With r²SCAN, we obtain for Nb4GaC2 (R-3m) (-2% uniaxial strain along [11-20]) a calculated band gap of 0.00 eV.
With sX-LDA, we obtain for TiTaRe4 (F-43m) a calculated band gap of 0.00 eV.
Calculations on MnPd2 (C2/m) with optPBE-vdW yield a calculated band gap of 0.00 eV.
With r²SCAN, we obtain for RbNaZnTe2 (C2/c) a calculated band gap of 2.37 eV.
With rev-vdW-DF2, we obtain for AgAlO2 (silver aluminium oxide) (Pna21) (+1% uniaxial strain along [010]) a calculated band gap of 0.82 eV. Experiment gives AgAlO2 (Pna21) an optical gap of 2.8 eV (give or take 0.1, at an unstated temperature, by diffuse reflectance, on a powder).
Calculations on MgTiF6 (magnesium fluorotitanate) (R-3) with evGW0@r²SCAN yield a calculated band gap of 10.04 eV.
Calculations on Pb3SeTe2 (P-3m1) with DD-r²SCANH yield a calculated band gap of 1.02 eV.
Calculations on Ca2GeAs2 (Cmc21) with PBEsol yield a calculated band gap of 0.00 eV.
Calculations on Au3TeO3F3 (R3) with HSE06 yield a calculated band gap of 0.00 eV.
Calculations on K2Sc2As2O (I4/mmm) with rev-vdW-DF2 yield a calculated band gap of 0.00 eV.
With LDA+U, we obtain for C14H12CoN2O10 (P-1) (at 8 GPa) a calculated band gap of 0.00 eV.
With r²SCAN, we obtain for GeCu2O4 (C2/c) a calculated band gap of 0.89 eV.
Calculations on C6H16O14 (P-1) (at 2 GPa) with GW (G₀W₀@HSE06) yield a calculated band gap of 8.60 eV.
Calculations on Zn2SnGeAs4 (C2) with r²SCAN yield a calculated band gap of 0.46 eV.
Calculations on Fe2AuPdNi4 (P4/mmm) with HSE06 yield a calculated band gap of 0.00 eV.
With HSE06, we obtain for BaCa3Se4 (Cmmm) (on the lattice of BaCa3S4) a calculated band gap of 2.54 eV.